When Ni1 Pd4 in I4/mmm is calculated with DFT-r2SCAN, the atomic volume is 14.2 Å^3/atom.
We ran DFT-PBEsol on Ag1 Ni3 in Pmm2 and found that its atomic volume is 12.0 Å^3/atom.
When TiNbAu in P4/nmm (+2.4% uniaxial strain along [100]) is calculated with MACE-MPA-0 (machine-learned potential), the atomic volume is 17.6 Å^3/atom.
When Co1 Ir3 Nb4 in I4/mmm is calculated with HSE12s, the atomic volume is 15.2 Å^3/atom.
We ran DFT-r2SCAN on Ba1 N1 Nb1 O2 in P4mm and found that its atomic volume is 14.7 Å^3/atom.
We ran DFT-HSE06 on Ag2 K1 O4 V1 in I-42m and found that its atomic volume is 15.8 Å^3/atom.
We ran DFT-r2SCAN on Cu2 Gd1 O2 Sc1 Te2 in P4mm and found that its atomic volume is 17.9 Å^3/atom.
When Ba4SrTe5 in R-3m (+2.4% uniaxial strain along [0001]) is calculated with MS-PBEl, the atomic volume is 44.1 Å^3/atom.
We ran SevenNet-l3i5 (machine-learned potential) on Cu2 Mg1 Y1 in Fm-3m and found that its atomic volume is 18.2 Å^3/atom.
When B1 Cu3 Mg1 in P6_3/mmc is calculated with PET-OMAD-S (machine-learned potential), the atomic volume is 11.8 Å^3/atom.
When Mg1 O4 S1 in I-4 (-0.5% strain applied along the [001] axis) is calculated with PET-OMat-S (machine-learned potential), the atomic volume is 17.8 Å^3/atom. In the lab, unstrained Mg1 O4 S1 (Pnma) shows a volume of 11.39 Å³/atom (300 K, diffraction).
When S3 Ta1 Te1 W1 in P3m1 (+1% strain applied along the [1-100] axis) is calculated with HSE06+D3(BJ), the atomic volume is 19.0 Å^3/atom.
When Pd1 Se2 in P2_1/c (at p = 1 GPa) is calculated with vdW-DF3-opt2, the atomic volume is 20.9 Å^3/atom. Experimentally, Pd1 Se2 (Pbca) at ambient pressure has a volume of 21.20 Å³/atom (diffraction).
We ran DFT-HSE06 on Ta5 V1 in P4/mmm (+3% strain applied along the [110] axis) and found that its atomic volume is 17.5 Å^3/atom.
We ran MACE-MPA-0 (machine-learned potential) on Pd1 Sr2 in Fm-3m and found that its atomic volume is 35.9 Å^3/atom.
When Cl6 Cu2 Te1 in R-3 is calculated with rVV10, the atomic volume is 24.3 Å^3/atom.
When F1 K2 Rb1 Te1 in P4/mmm is calculated with DFT-r2SCAN, the atomic volume is 30.7 Å^3/atom.
We ran PET-OMAD-S (machine-learned potential) on Cd1 Ga2 Sc3 in P4/mmm and found that its atomic volume is 19.1 Å^3/atom.
When Cd1 Mg2 O4 Zn1 in I-42m ((001) biaxial strain, ε = +1.6%) is calculated with AM05, the atomic volume is 13.1 Å^3/atom.
When Hg1 Mg1 Se2 in Cm is calculated with DFT-r2SCAN, the atomic volume is 27.8 Å^3/atom.
We ran MACE-MPA-0 (machine-learned potential) on Hf3 Ir4 Ti1 in Imm2 and found that its atomic volume is 16.9 Å^3/atom.
We ran DFT-r2SCAN on Ga1 Mo1 Rh6 in P4/mmm and found that its atomic volume is 13.9 Å^3/atom.
We ran PET-OMat-S (machine-learned potential) on Ag1 Co1 Cu1 Ti1 in P4mm (at p = 2 GPa) and found that its atomic volume is 14.0 Å^3/atom.
When H2 Rb2 Te1 in C2/c ((100) biaxial strain, ε = -0.8%) is calculated with DFT-PBEsol, the atomic volume is 29.6 Å^3/atom.